Computed values

crystal & space group & system & lab value & theory & remark & result \\
\hline
RuPdSi2 & P21 & - & - & PBEsol & - & minimum nearest-neighbour distance 2.428 Å \\
(010)-oriented VMoGe$_{4}$ surface & P2$_{1}$/m, monoclinic & 5.2 Å thick film & - & r2SCAN & - & electronic density of states near the Fermi level (within about 0.2 eV) 0.901 states/eV per atom \\
TaW$_{2}$ZrSeS$_{7}$ & Pm, monoclinic & - & - & PBE+D3(BJ) & - & E$_{f}$ -1.02 eV atom⁻¹ \\
BeCd4Se2Te3 & Cm & (010) surface, 8.6 Å film & - & LAK & - & computed energy band gap 2.13 eV \\
Cu4TiS4 & I-42m & (001) surface, 10.5 Å film & - & PET-OMAD-S+D3(BJ) (machine-learned potential) & - & surface energy per unit area 0.70 J m⁻² \\
TiMoSi2 & P21/m & (010) surface, 7.9 Å film & - & LDA & - & mean nearest-neighbor separation 2.446 Å; film thickness t from the outermost nuclear positions 6.150 Å; minimum nearest-neighbour distance 2.370 Å \\
TiTaSi2 & Immm & - & - & MACE-MPA-0 (machine-learned potential) & without LO-TO splitting & highest phonon wavenumber at q = 0 (without LO–TO splitting) 378 cm⁻¹ \\
zinc-blende CdTe & F-43m & - & volume = 34.01 Å³/atom (diffraction) & PET-OMAD-S (machine-learned potential) & - & volume 34.3 Å^3/atom \\
CdAl2HfO6 & P-3m1 & - & - & PBE & - & arithmetic mean of the Voigt and Reuss shear moduli 63.90 GPa; Young's modulus (Voigt–Reuss–Hill average) 170.5 GPa; C$_{11}$ 230.8 GPa; C$_{12}$ 117.9 GPa; C$_{13}$ 143.7 GPa \\
Al8BC5 & R-3m & neutral C vacancy (site 3 of 3), 42-atom cell & - & PBEsol & - & average outward displacement of the defect's nearest neighbors 0.128 Å; largest displacement of a host atom 0.129 Å \\
HfTiSe$_{2}$Te$_{2}$ & P3m1, trigonal & neutral antisite hafnium on the titanium sublattice, 24 atoms/cell & - & r2SCAN+D3(BJ) & - & average outward displacement of the defect's nearest neighbors 0.066 Å; largest displacement of a host atom 0.078 Å \\
HfS2 & - & neutral S vacancy in a sheet, 36-atom cell & - & LDA & - & thickness excluding van der Waals radii 3.092 Å; average outward displacement of the defect's nearest neighbors 0.372 Å; largest displacement of a host atom 0.373 Å \\